Simulation summary

baddeleyite-type TaNO, (001) in-plane biaxial strain of +1%; vdW-DF2; volume: 11.6 Å³ per atom [experiment: unstrained TaNO (P21/c): volume 10.76 Å³/atom (diffraction)]